Simulation summary

LiNbMoO6 (R3) | DFT-PBE | static dielectric constant 30.7
TiSiC2 (R3m), +1% biaxial strain in the (0001) plane | DFT-PBEsol (remark: doubtful) | mean electron effective mass 0.77 m_e
AgBiCl4, 2D sheet | DFT-PBEsol | mean distance to the nearest neighbour 2.691 Å | height between the outermost atoms 3.221 Å | lattice constant a 3.970 Å | lattice constant b 7.021 Å | mean distance from the Ag site to its 6 nearest neighbours 2.768 Å
Cs2LiCrF6 (P-3m1) | PBE+U | largest spin moment on one atom 2.910 μB
In3GaSe2S2 (P3m1), +3% biaxial strain in the (0001) plane, other dimensions held | PBE+D3(BJ) | hole mass (harmonic mean over directions) 0.342 m_e | energy relative to the unstrained cell 12.32 meV/atom | mean in-plane stress, positive in tension 2.522 GPa
Rb2MoO4 (C2/m), +3% uniaxial strain along [100] | DFT-PBE | lattice constant a 13.39 Å | lattice constant b 6.324 Å | lattice constant c 8.000 Å | density 3.631 g/cm³ | mean distance to the nearest neighbour 2.097 Å | shortest distance from O to its first shell of neighbours 1.783 Å; vs experimental value: unstrained Rb2MoO4 (I, monoclinic, C2/m): density 3.877 g/cm³ (X-ray powder diffraction)
NaZn2Ga2 (I4/mmm) | PET-OMat-S (machine-learned potential) | volume 19.5 Å³/atom
RuCuAl2 (Cmme) | SCAN | density of states within about 0.2 eV of the Fermi level 0.469 states/eV per atom
Cu3Au-type ScIr3 | DFT (LDA) | volume 14.4 Å³/atom
ordered AlSe0.25S0.75 (P-3m1), P-3m1 order with 17% unlike pairs | RPBE+D3 | volume 22.8 Å³/atom
layered Li2MnO3 | DFT-PBEsol (remark: not the ground state) | shortest distance from O to its first shell of neighbours 1.890 Å | longest distance from O to its first shell of neighbours 2.142 Å
R-Nb2O5, +1% uniaxial strain along [010] | DFT-PBE | energy relative to the unstrained cell 0.914 meV/atom | uniaxial stress, positive in tension 2.038 GPa
ordered Ge0.25Si0.75 (P-4m2), +2.4% biaxial strain in the (100) plane | hybrid DFT (HSE06) | calculated band gap 0.78 eV
columbite TiO2 | MACE-MPA-0 (machine-learned potential) | lowest optical phonon at the zone centre (negative if imaginary) 110.6 cm⁻¹
VW2NbS8 (P3m1), +2.25% biaxial strain in the (0001) plane | DFT-PBE | net magnetic moment 0.06 μB/atom
InHgO (Cmme) | PBE+D3 | calculated band gap 0.00 eV
IrCo (R-3m), -2.25% biaxial strain in the (0001) plane | SevenNet-l3i5 (machine-learned potential) (remark: not the ground state) | volume 12.3 Å³/atom
Cs2InBiCl6 (P4/mmm), +3% shear strain between [110] and [001] | PW91 (remark: doubtful) | density of states within about 0.2 eV of the Fermi level 0.167 states/eV per atom
SrAg2ZrSn2 (R3m), +1.6% biaxial strain in the (0001) plane | rev-vdW-DF2 | volume 25.9 Å³/atom
Ni2Cu3Al2 (R3m), -1% biaxial strain in the (0001) plane | DFT-PBEsol (remark: doubtful) | mean in-plane stress, positive in tension -3.180 GPa
In2GaAs3 (I-4m2) | DFT-PBEsol | lattice constant a 4.198 Å | lattice constant c 17.92 Å | density 5.510 g/cm³ | mean distance to the nearest neighbour 2.555 Å
LuAl3O6 (R3), -0.8% uniaxial strain along [1-100] | PET-MAD-S 1.6+D3(BJ) (machine-learned potential) | volume 9.4 Å³/atom
InGaCdO4 (R3m), +4.5% shear strain between [1-100] and [11-20] | PBE+D3(BJ) | hole mass (harmonic mean over directions) 0.886 m_e | energy relative to the unstrained cell 3.269 meV/atom | shear stress 1.768 GPa
TaVSi2 (R-3m) | DFT-PBEsol | density of states within about 0.2 eV of the Fermi level 0.783 states/eV per atom | mean Fermi velocity 3.567 10⁵ m/s
Cr2AlTaSe6 (R3) | DFT (LDA) | net magnetic moment 0.43 μB/atom
SiSn (P63mc) | GFN1-xTB (tight binding) | volume 27.5 Å³/atom
PbCdSeTe (R3m), -1% biaxial strain in the (0001) plane | PET-MAD-S 1.6 (machine-learned potential) | volume 28.4 Å³/atom
BiSbTe3 (R3m) | DFT-PBEsol (remark: doubtful: the gap is so narrow that the bands may be crossed or inverted) | calculated smallest direct gap 0.059 eV
LaAgO2 (R-3m) | DFT-PBEsol (remark: without LO-TO splitting) | highest zone-center phonon frequency 580 cm-1
V3Te4 (C2/m) | PBE+rVV10L | density of states within about 0.2 eV of the Fermi level 0.720 states/eV per atom | spin polarisation near the Fermi level 13.36 % | largest spin moment on one atom 1.725 μB
SrSnO3 (Imma), -1.5% biaxial strain in the (001) plane | MACE-MPA-0+D3(BJ) (machine-learned potential) | volume 13.2 Å³/atom; vs experimental value: unstrained SrSnO3 (Pnma): volume 13.07 Å³/atom (diffraction)
rock-salt ScN | DFT-PBEsol | volume 11.1 Å³/atom; vs experimental value: volume 10.94 Å³/atom (diffraction)